Simulation summary

formula	space group	case	theory	remark	result	measured
MoSTe	#160	-	r2SCAN+D3(BJ)	-	length of lattice vector a 3.350 angstrom; length of lattice vector c 19.50 angstrom; volumetric mass density 6.717 g/cm³; average nearest-neighbour interatomic distance 2.519 angstrom	-
CsPbBr2I	P4/mmm	-0.8% uniaxial strain along [110]	DFT-LDA	-	calculated minimum direct band gap 1.163 eV	-
Ge2BiSbTe5	R3m	+0.8% biaxial strain in the (0001) plane	rev-vdW-DF2	-	lattice strain perpendicular to the (0001) planes -0.752 %	-
spinel Sn3N4	Fd-3m	at 6 GPa	HSE06@PBE	-	calculated minimum direct band gap 1.871 eV	Sn3N4 (Fd-3m) at ambient pressure: band gap = 1.6 eV (powder, soft X-ray absorption and emission spectroscopy)
Ag₉BiInSn	#156	-	PET-MAD-S 1.6 (machine-learned potential)	without LO-TO splitting	highest Γ-point phonon frequency 136 cm⁻¹	-
beta-divanadium nitride	#162	-	r2SCAN+rVV10	-	mean density of states in a window of roughly ±0.2 eV centred on E_F 0.508 states/eV per atom	-
Mg4Hf2SnSiN8	P1	-	mBJ	doubtful	reciprocal of the direction-averaged inverse hole effective mass 2.774 m₀	-
CHf₃N₃W	#99	-	PET-OMAD-S (machine-learned potential)	-	shear modulus (VRH average) 137.2 GPa; Young's modulus (Voigt–Reuss–Hill average) 351.9 GPa; elastic modulus C11 449.8 GPa; elastic modulus C12 243.1 GPa; elastic modulus C13 112.2 GPa; elastic modulus C33 587.0 GPa	-
GeHfS₃Se	#156	-	PBE+D3(BJ)	-	E_f -0.92 eV/atom	-
AgCu₄NiSn₂	#6	-	r2SCAN meta-GGA	-	min. Sn–1NN distance 2.636 angstrom; first-shell Sn bond distance (max.) 2.978 angstrom	-
HfTe2	P-3m1	-	LDA+SOC	-	mean density of states in a window of roughly ±0.2 eV centred on E_F 0.328 states/eV per atom; mean Fermi velocity ⟨v_F⟩ 5.065 10⁵ m/s	-
Hf₂LaO₇Sc	#5	-	DFT (PBEsol)	-	volumetric mass density 6.350 g/cm³; average nearest-neighbour interatomic distance 2.012 angstrom; length of lattice vector a 6.921 angstrom; lattice parameter b 9.110 angstrom; length of lattice vector c 5.458 angstrom; β (conventional cell) 97.16 deg	-
ordered TiVSi₁.₅Ge₀.₅	#25	uniaxial strain ε = +3% along [001]	DFT (PBEsol)	-	length of lattice vector a 3.402 angstrom; lattice parameter b 4.246 angstrom; length of lattice vector c 7.633 angstrom; volumetric mass density 5.339 g/cm³; average nearest-neighbour interatomic distance 2.519 angstrom; min. Ti–1NN distance 2.564 angstrom	-
yttrium oxyorthogermanate	#15	-	DFT (PBE)	-	calculated minimum direct band gap 4.099 eV	-
silver indium sulfide	#115	-	HSE06@PBE	-	calculated electronic band gap 1.25 eV	AgInS2 (chalcopyrite, I-42d): band gap = 1.9 eV
NNaSn	#186	uniaxial strain ε = -1% along [0001]	revPBE	-	E(ε) − E(0) 0.579 meV/atom; axial stress under uniaxial loading (tensile positive) -0.808 GPa	-